Simulation summary

Compound, Symmetry, Case, observed, Functional, Result
Mg3Cu4Al, P4/mmm, on the lattice of Mg3Rh4Al, -, GGA-PBEsol, basal-plane resistivity due to electron-phonon scattering at 300 K 5.378 μΩ-cm; phonon-limited electrical resistivity ρc at 300 K 6.668 μΩ-cm; λe-ph 0.295; 300 K electron mean free path 18.31 nm
WRhPtNi, I-4m2, -, -, r²SCAN, ρ(300 K) 12.9 μΩ-cm
Ta2Co, "I4/mcm, No. 140", ε_biax = -2% in the (001) plane, unstrained Ta2Co (I4/mcm): volume = 15.49 Å³/atom (diffraction), GGA-PBEsol, average volume per atom 14.7 Å3/atom
Ta2Pt, "I4/mcm, No. 140", -, -, r²SCAN, basal-plane resistivity due to electron-phonon scattering at 300 K 41.14 μΩ-cm; phonon-limited electrical resistivity ρc at 300 K 33.10 μΩ-cm; λe-ph 0.422; 300 K electron mean free path 4.271 nm